orthorhombic In₃AlNSb₃ (space group Pmm2), -1% biaxial strain in the (001) plane by PBE+D3(BJ) => DOS within ~0.2 eV of E_F 0.237 states/eV per atom, E(ε) − E(0) 1.371 meV/atom, mean biaxial stress (tension positive) -0.626 GPa
monoclinic lithium metaborate (LiBO₂) (space group P2₁/c), at 2 GPa by DFT-PBEsol => maximum distance from B to its first-shell neighbors 1.410 angstrom, relative volume variation -5.681 %
hexagonal aluminum nitride (AlN) (space group P6₃/mmc) by rVV10 => frequency of the lowest Γ-point optical mode (negative values denote imaginary frequencies) -39.48 cm^-1
tetragonal CdZn₃S₂Te₂ (space group P4̄m2), -1.6% biaxial strain in the (001) plane by CHGNet 0.3.0 (machine-learned potential) (remark: doubtful: it relaxed to a cell whose proportions differ from the given one's by over 8%) => average volume per atom 25.9 Å^3/atom
MgFeF4 (space group Cmmm), -2.25% uniaxial strain along [001] by DFT-PBEsol => length of lattice vector a 6.731 angstrom, cell parameter along the b axis 6.905 angstrom, c-axis length 2.958 angstrom, mass density 3.772 g/cm³, nearest-neighbor distance averaged over all atoms 1.995 angstrom, shortest Fe–neighbor distance in the first coordination shell 2.046 angstrom
wurtzite indium arsenide by HSE06+D3(BJ) => theoretical minimum direct band gap 0.514 eV; vs experimental value: InAs (wurtzite, P63mc): band gap = 0.44 eV (nanostructure, 300 K, polarized photocurrent spectroscopy)
Mo6GaAl (space group Pm-3) by DFT-PBEsol => average volume per atom 14.9 Å^3/atom
TlAsPb2N4 (space group I-4), at 4 GPa by DFT-PBEsol => mass density 9.959 g/cm³, nearest-neighbor distance averaged over all atoms 2.073 angstrom, mean distance between the lead site and the 4 closest atoms 2.627 angstrom
orthorhombic intermetallic WMn (space group Cmmm), +3.38% shear strain between [100] and [001] by DFT-PBE => DOS at the Fermi level 0.841 states/eV per atom, mean Fermi speed 4.474 10⁵ m/s, spin polarization near the Fermi level 37.45 %, max. atomic spin moment m_s 1.563 μ_B, E(ε) − E(0) 6.105 meV/atom, τ 4.125 GPa
LaAu2 (space group Imma) by DFT-PBEsol => DOS within ~0.2 eV of E_F 0.777 states/eV per atom
diamond cubic Si (space group Fd-3m) by TPSS (remark: doubtful: it includes the strain energy of another functional's geometry) => energy relative to the lonsdaleite phase -10.73 meV/atom
γ-magnesium silver antimonide, +1.2% biaxial strain in the (001) plane by DFT-PBEsol => DOS within ~0.2 eV of E_F 0.165 states/eV per atom, mean Fermi speed 7.103 10⁵ m/s, E(ε) − E(0) 1.355 meV/atom, mean biaxial stress (tension positive) 0.738 GPa
BaCaTi2O6 (space group P4mm), +1% biaxial strain in the (001) plane by rigid-ion Morse (force field) (remark: doubtful: it relaxed to a cell whose proportions differ from the given one's by over 8%) => average volume per atom 12.2 Å^3/atom
L10 NiFe (space group P4/mmm), -1% biaxial strain in the (001) plane by DFT-PBE => average volume per atom 11.3 Å^3/atom; vs experimental value: unstrained NiFe (P4/mmm): volume = 11.49 Å³/atom (diffraction)
TaMo3N4 (space group P2/m) by DFT-r2SCAN => DOS within ~0.2 eV of E_F 0.460 states/eV per atom
tetragonal barium zirconium titanium oxide Ba₃ZrTi₂O₉ (space group P4/mmm), +1.5% biaxial strain in the (100) plane by DFT-PBEsol => c-axis length 12.25 angstrom, mass density 6.078 g/cm³, nearest-neighbor distance averaged over all atoms 2.167 angstrom, shortest Ba–neighbor distance in the first coordination shell 2.809 angstrom, maximum distance from Ba to its first-shell neighbors 2.991 angstrom, perpendicular strain ε_⊥ along the (100) normal -0.879 %